DFT results

## triclinic NbZrSi₂O₈ (P1)
GGA-PBEsol results
remark: doubtful
density of states within about 0.4 eV of the Fermi level: 0.336 states/eV per atom

## Si5C2Ge3 (I-4m2)
GGA-PBE results
volume: 16.8 Å³/atom

## orthorhombic LuSc₂N₃ (lutetium scandium nitride) (Immm), +0.8% strain applied along the [001] axis
MACE-MPA-0 (machine-learned potential) results
remark: without LO-TO splitting
highest zone-center phonon: 545 cm-1

## monoclinic ZnSnO₃ (zinc tin trioxide) (C2/m)
SevenNet-l3i5 (machine-learned potential) results
bulk modulus: 72 GPa

## Ni3TeO6 (R3), -2% biaxial strain in the (0001) plane
r²SCAN results
lattice constant a: 4.995 Å
lattice constant c: 14.02 Å
density: 6.571 g/cm³
mean distance to the nearest neighbour: 1.956 Å
shortest distance from Te to its first shell of neighbours: 1.917 Å
longest distance from Te to its first shell of neighbours: 1.965 Å
experiment: unstrained Ni3TeO6 (trigonal (rhombohedral lattice), corundum-related, R3): a = 5.11, c = 13.74 Å (300 K, hexagonal setting, X-ray diffraction)

## cubic CuNb intermetallic (Pm-3m)
r²SCAN results
mean Fermi velocity: 4.224 10⁵ m/s

## rhombohedral Mg₂Pt₃Zn intermetallic (R-3m)
MACE-MPA-0 (machine-learned potential) results
elastic constant C44: 36.29 GPa

## Ba2ZrVS6 (P-3m1)
GGA-PBE results
density of states within about 0.2 eV of the Fermi level: 0.372 states/eV per atom
spin polarisation near the Fermi level: 58.37 %
largest spin moment on one atom: 0.504 μB